Simulation summary

1. HfTiSi2O8 [I-4m2], +1.2% biaxial strain in the (001) plane: rSCAN calculated smallest direct gap 2.837 eV
2. SSeZr [P3m1, #156]: WC calculated smallest direct gap 1.165 eV
3. GeIn$_{2}$O$_{7}$Si [Cm, #8], uniaxial [010] strain of +2%: HSE06@PBE calculated smallest direct gap 4.206 eV
4. Ge5Si [Imm2], -2% uniaxial strain along [100]: PBEsol (remark: doubtful: the gap is so narrow that the bands may be crossed or inverted) calculated smallest direct gap 0.405 eV
5. anatase (titanium(IV) oxide): HSE06 calculated smallest direct gap 3.910 eV [measured: smallest direct gap = 3.5 eV (anatase)]
6. AlLa$_{2}$LuO$_{6}$ [R$\bar{3}$, #148]: HSE06 calculated smallest direct gap 6.416 eV
7. cubic perovskite lanthanum aluminium oxide, (111) in-plane biaxial strain of +2%: HSE03 calculated smallest direct gap 4.559 eV [measured: unstrained LaAlO3 (R-3c): band gap = 5.6 eV (single crystal, optical measurement)]
8. SiO2 [Ama2], +2% biaxial strain in the (100) plane, other dimensions held: HSE06@PBE calculated smallest direct gap 7.377 eV [measured: unstrained SiO2 (P42/mnm): optical gap = 8.75 eV (single crystal, 290 K, optical absorption threshold)]
9. BiSbSTe2 [Cm], +0.8% biaxial strain in the (100) plane: PBE+D3(BJ) calculated smallest direct gap 0.227 eV
10. Bi$_{4}$ClO$_{4}$P [C2/m, #12]: HSE06 calculated smallest direct gap 1.031 eV
11. PbSnO3 [Amm2]: r²SCAN calculated smallest direct gap 3.059 eV [measured: PbSnO3 (Fd-3m): band gap = 2.8 eV (powder, UV-vis diffuse reflectance)]
12. diindium trioxide [Pnma, #62]: HSE06@PBE calculated smallest direct gap 1.526 eV [measured: In2O3 (Ia-3): optical gap = 3.7 eV]
13. CN$_{8}$Si$_{5}$ [I$\bar{4}$, #82], uniaxial [001] strain of -1%: HSE06@PBE calculated smallest direct gap 4.052 eV
14. GeMgN$_{4}$SiSn [Cm, #8], biaxially strained by +2% in the (001) plane, cell otherwise fixed: LDA calculated smallest direct gap 1.611 eV
15. O$_{6}$Si$_{2}$Sn [C2, #5], (001) in-plane biaxial strain of -0.75%: WC calculated smallest direct gap 3.534 eV
16. PSe$_{3}$Sr [P2$_{1}$/c, #14], (001) in-plane biaxial strain of +0.75%: PBEsol calculated smallest direct gap 2.055 eV
17. Y2InN3 [P-3m1], +2% uniaxial strain along [0001], other dimensions held: HSE06@PBE calculated smallest direct gap 1.899 eV
18. Ba$_{2}$O$_{6}$SnZr [P4/mmm, #123], (001) in-plane biaxial strain of +1.2%: r²SCAN calculated smallest direct gap 2.884 eV [measured: unstrained BaZr0.5Sn0.5O3 (alloy, Pm-3m): band gap = 4.2 eV (UV-vis diffuse reflectance at room temperature)]
19. Ga4PAsSb2 [Cm]: PBEsol calculated smallest direct gap 0.161 eV
20. ordered Si$_{0.125}$Ge$_{0.875}$ [P$\bar{4}$3m, #215], (111) in-plane biaxial strain of +0.8%: HSE06 (remark: doubtful: the step to a band edge, which was taken from another method's bands, may not hold here) calculated smallest direct gap 0.786 eV
21. KScO2 [I41/amd]: r²SCAN0 calculated smallest direct gap 5.403 eV
22. O$_{6}$Pb$_{2}$SnTi [P4/mmm, #123]: mBJ calculated smallest direct gap 2.569 eV
23. BiO$_{4}$S$_{4}$ScTa$_{2}$, two-dimensional (2D) nanosheet: PBEsol calculated smallest direct gap 1.817 eV
24. CaTiO3 [R3m]: HSE06 calculated smallest direct gap 4.657 eV [measured: CaTiO3 (orthorhombic perovskite, Pnma): smallest direct gap = 3.5 eV (Gamma-Gamma, approximate)]
25. 6H-carborundum, (0001) in-plane biaxial strain of +1.5%: GW (G0W0@PBE) calculated smallest direct gap 4.041 eV [measured: unstrained SiC (cubic, F-43m): smallest direct gap = 6.0 eV (300 K)]
26. zinc-blende ZnS [F-43m], +1.5% biaxial strain in the (110) plane, other dimensions held: GLLB-SC calculated smallest direct gap 3.499 eV [measured: unstrained ZnS (cubic, F-43m): band gap = 3.8 eV (single crystal)]
27. CuAu-ordered GaAlN2 [P-4m2], -1.5% biaxial strain in the (110) plane, other dimensions held: GLLB-SC calculated smallest direct gap 4.543 eV
28. Cs2SnSe3 [C2/m]: PBEsol calculated smallest direct gap 1.744 eV
29. BrCsGeI$_{2}$ [Pmmm, #47], at 2 GPa: PBEsol calculated smallest direct gap 1.701 eV
30. Al$_{2}$GaInO$_{6}$ [Cm, #8], (100) in-plane biaxial strain of +4.5%: HSE06@PBE calculated smallest direct gap 4.323 eV
31. Sb2Se3 [Pnma], +1.5% biaxial strain in the (100) plane, other dimensions held: HSE06@PBE calculated smallest direct gap 1.283 eV [measured: unstrained Sb2Se3 (orthorhombic, Pnma): smallest direct gap = 1.17 eV (298 K)]
32. Ga2AlN3 [P3m1], +1.5% biaxial strain in the (0001) plane: GLLB-SC calculated smallest direct gap 3.619 eV [measured: Ga2AlN3 (alloy, P63mc): band gap = 4.09 eV (film, photoluminescence peak)]